ordered Sc0.2Al0.8N [I-4m2] by GGA-PBEsol => CBM effective mass 0.45 mₑ
L21 HfPd2Sn, (001) in-plane biaxial strain of -1.6% by SevenNet-l3i5 (machine-learned potential) => lowest optical phonon frequency at Γ (imaginary shown as negative) 61.93 cm-1
body-centered cubic potassium metal, (001) in-plane biaxial strain of +2% by r²SCAN => ab-plane ρ × λ 23.05 10⁻¹⁶ Ω m², bulk resistivity × MFP, c direction 23.02 10⁻¹⁶ Ω m², strain energy per atom 0.701 meV atom⁻¹, mean in-plane normal stress in the tension-positive convention 0.067 GPa
Ti2PdAu [Fm-3m] by PET-OMat-S (machine-learned potential) (remark: doubtful: the cell is unstable against strain in DFT) => c11 123.9 GPa, c12 144.9 GPa, c44 44.71 GPa
Y6Si3TeS2 [C2/m] by WC (remark: doubtful: it includes the strain energy of another functional's geometry) => alloy formation enthalpy from the P4/mmm parent compounds Y2SiTe and Y2SiS 8.721 meV atom⁻¹
tetragonal silver tetraiodocadmate [I-42m], +2.4% biaxial strain parallel to (100), zero out-of-plane strain by HISS => calculated minimum vertical band gap 3.402 eV, strain energy per atom 3.073 meV atom⁻¹, mean in-plane normal stress in the tension-positive convention 0.502 GPa
CsHI2 [I4/mcm] by sX-LDA => calculated band gap 4.23 eV
ordered Ga0.2Al0.8As [I-4m2] by DFT-LDA => formation energy -0.43 eV per atom
YSeO3F [P21/m], +1.5% uniaxial strain along [100] by r²SCAN => a-axis lattice constant 4.451 angstrom, b-axis length 7.007 angstrom, cell length c 6.538 angstrom, D_calc 3.852 g/cm3, average distance from each atom to its closest neighbor 1.868 angstrom, smallest first-neighbour distance of yttrium 2.216 angstrom
TaSb4 [C2/c] by r²SCAN => atomic volume 28.3 A^3/atom
VPt3 [Pm-3m], +3% strain along [001], no Poisson relaxation by HSE => lowest optical phonon frequency at Γ (imaginary shown as negative) 106.0 cm-1
2H-WS2 [P63/mmc], at 6 GPa by rev-vdW-DF2 => atomic volume 16.5 A^3/atom [expt.: WS2 (P63/mmc) at ambient pressure: volume = 17.68 Å³/atom (diffraction)]
Hg3Mg2Zn2Se7 [P1] by HSE => mean interatomic distance between magnesium and its 4 nearest neighbouring atoms 2.578 angstrom
HfPtZn2 [F-43m] by HSE => lowest optical phonon frequency at Γ (imaginary shown as negative) 106.2 cm-1
LaYV2O8 [I-4], (100) in-plane biaxial strain of -1% by r²SCAN => static dielectric constant 16.6
Al2In2N2PAs [Pmm2], (100) in-plane biaxial strain of +2% by TM => atomic volume 17.9 A^3/atom
Mg2NaAlTe4 [I-42m] by GGA-PBEsol => formation energy -0.71 eV per atom
Cs3TaO8 [I-42m] by PET-OMAD-S (machine-learned potential) => lowest optical phonon frequency at Γ (imaginary shown as negative) 29.76 cm-1
Ta2V3Ge [R-3m] by r2SCAN+SOC => atomic volume 14.9 A^3/atom
SrCaZr2N4 [P4mm] by GGA-PBEsol => calculated band gap 1.28 eV
Zn4SSe3 [P-4m2] by WC => calculated band gap 1.26 eV
germanium monoselenide (GeSe) [P-1] by HSEsol => calculated band gap 0.00 eV [expt.: GeSe (orthorhombic distorted rocksalt, Pnma): band gap = 1.1 eV]
MgZnS2 [P3m1] by GGA-PBEsol => lowest optical phonon frequency at Γ (imaginary shown as negative) 73.48 cm-1, average lattice thermal conductivity at 300 K 15.31 W/m-K, κL perpendicular to c at 300 K 16.42 W/m-K, lattice thermal conductivity parallel to c (300 K) 13.09 W/m-K, lattice thermal conductivity (κxx + κyy + κzz)/3 at 300 K with one isotope per element 15.93 W/m-K
Sc2TiN [Immm], fixed Sc2ZrN cell by HSE => lowest optical phonon frequency at Γ (imaginary shown as negative) 139.8 cm-1